When Sn$_{3}$PbSi$_{2}$ in Imm2 ((100) in-plane biaxial strain of +3.6%, no out-of-plane cell relaxation) is calculated with DFT (r2SCAN), the mean nearest-neighbour distance is 2.731 Å, the minimum first-shell coordination distance d$_{min}$ of Pb is 2.774 Å and the d$_{max}$ from Pb to its first coordination shell is 2.930 Å.
When Ta$_{3}$VW$_{2}$C$_{3}$ in P3m1 is calculated with PET-OMat-S (machine-learned potential), the wavenumber of the lowest-lying optical phonon at the Brillouin zone centre (negative if imaginary) is 47.98 1/cm.
When RuZn$_{2}$Ga in P6$_{3}$/mmc is calculated with SOGGA, the mean atomic volume is 14.8 A^3/atom.
When BaCu$_{2}$SnS$_{3}$Se in P1 is calculated with PBEsol+D3(BJ), the average electron effective mass is 0.26 m0.
When Gd$_{2}$La$_{2}$ON$_{3}$ in Pm is calculated with SevenNet-l3i5 (machine-learned potential), the formation energy is -1.87 eV per atom.
We ran DFT (r2SCAN) on Pd3HgO6 in Cmmm (remark: doubtful: the gap is so narrow that the bands may be crossed or inverted) and found that its calculated minimum direct band gap is 0.368 eV.
We ran PET-OMat-S (machine-learned potential) on CuHf$_{2}$Bi$_{3}$ in P-4m2 and found that its G$_{VRH}$ is 36.57 GPa, its VRH Young's modulus is 95.26 GPa, its stiffness matrix element C11 is 107.3 GPa, its stiffness matrix element C12 is 68.94 GPa, its stiffness matrix element C13 is 57.11 GPa and its stiffness matrix element C33 is 144.4 GPa.
We ran rVV10 on MoN$_{2}$F$_{4}$ in P-1 (under 1 GPa) and found that its wavenumber of the lowest-lying optical phonon at the Brillouin zone centre (negative if imaginary) is 31.84 1/cm.
We ran DFT (LDA) on HfO2 in P42/nmc and found that its mean atomic volume is 10.6 A^3/atom. Measurements on HfO2 (P21/c) find a volume of 11.53 Å³/atom (diffraction).
We ran BEEF-vdW on Ga$_{2}$BiAsO$_{8}$ in Cmmm (remark: doubtful: differences from other cells or methods may come from unequal k-meshes, smearings or other settings; without LO-TO splitting) and found that its maximum zone-center phonon frequency (no LO-TO splitting) is 710 1/cm.
When CsBrF$_{6}$ in R-3m ((11-20) in-plane biaxial strain of +2.25%, no out-of-plane cell relaxation) is calculated with SG4, the wavenumber of the lowest-lying optical phonon at the Brillouin zone centre (negative if imaginary) is -30.26 1/cm.
We ran MS-B86bl on SrFe$_{2}$Sb$_{2}$ in P-3m1 (lattice fixed to that of SrMn$_{2}$Sb$_{2}$) (remark: doubtful: it relaxed to a cell whose proportions differ from the given one's by over 8%) and found that its calculated electronic band gap is 0.00 eV.
We ran DFT (r2SCAN) on NaLa$_{2}$TaS$_{4}$O$_{2}$ in P1 and found that its wavenumber of the lowest-lying optical phonon at the Brillouin zone centre (negative if imaginary) is 65.24 1/cm, its average high-frequency dielectric constant is 5.813 and its directionally averaged long-wavelength refractive index is 2.411.
When Sr$_{3}$BiO in Pm-3m is calculated with HSEsol, the calculated electronic band gap is 0.00 eV.
We ran DSH+SOC on K$_{2}$MgZnSTe$_{2}$ in Cm and found that its calculated electronic band gap is 3.63 eV.
When Cu2HgTiTe4 in I-42m is calculated with PET-OMAD-S (machine-learned potential), the stiffness matrix element C44 is 9.31 GPa, the polycrystalline Poisson's ratio ν (Hill average) is 0.424, the polycrystalline longitudinal sound velocity is 3.153 km s⁻¹, the transverse acoustic velocity v$_{T}$ in polycrystalline form is 1.147 km s⁻¹ and the Debye temperature from elastic wave velocities is 127.2 K.
We ran r²SCAN+D3(BJ) on skippenite (Bi$_{2}$Se$_{2}$Te) in R-3m (+2.4% [1-100]/[11-20] shear strain) and found that its E$_{strain}$ is 1.524 meV per atom and its shear stress is 0.659 GPa.
We ran r²SCAN+rVV10 on monoclinic ZrTiHfS6 in Cm and found that its formation energy is -1.77 eV per atom.
We ran hybrid DFT (HSE06) on BaPtTeO$_{6}$ in P312 and found that its calculated electronic band gap is 3.94 eV.
We ran DFT-PBEsol on BaAgCuSi in R3m and found that its density of states within about 0.2 eV of the Fermi energy is 0.431 states/eV per atom, its mean magnitude of the group velocity on the Fermi surface is 5.814 10⁵ m/s, its G$_{VRH}$ is 25.24 GPa, its VRH Young's modulus is 66.03 GPa, its stiffness matrix element C11 is 115.7 GPa and its stiffness matrix element C12 is 42.11 GPa.
We ran DFT (r2SCAN) on Ca$_{2}$Pd$_{3}$Cu in R-3m and found that its density of states within about 0.2 eV of the Fermi energy is 0.360 states/eV per atom, its intraband plasma frequency ω$_{p}$ (isotropic average) is 4.292 eV, its intraband plasma frequency ω$_{p}$ (E ∥ ab) is 4.151 eV, its Drude ħω_p (c-axis component) is 4.561 eV, its direction-averaged ρλ is 17.03 10⁻¹⁶ Ω m² and its bulk resistivity × MFP, basal plane is 18.05 10⁻¹⁶ Ω m².
We ran DFT (r2SCAN) on PdAl in P213 (+2% biaxial strain in the (001) plane) and found that its wavenumber of the lowest-lying optical phonon at the Brillouin zone centre (negative if imaginary) is 120.3 1/cm.
We ran vdW-DF3-opt2 on Mg2STe in P3m1 (-1% uniaxial strain along [0001]) and found that its calculated electronic band gap is 1.50 eV.
When CrSnO$_{4}$ in P2$_{1}$3 (lattice fixed to that of WSnO$_{4}$) is calculated with r²SCAN+rVV10, the calculated minimum direct band gap is 2.120 eV.